Sb2STe2 (R-3m): calculated and measured properties

Lattice constant a
- measured: 4.168 Å
- calculated, r2SCAN+D3(BJ): 4.153 Å
- calculated, r2SCAN+rVV10: 4.16 Å
- calculated, HSE06+D3: 4.129 Å

Lattice constant c
- measured: 29.483 Å
- calculated, HSE06+D3: 29.76 Å
- calculated, r2SCAN+D3(BJ): 29.91 Å
- calculated, r2SCAN+rVV10: 29.97 Å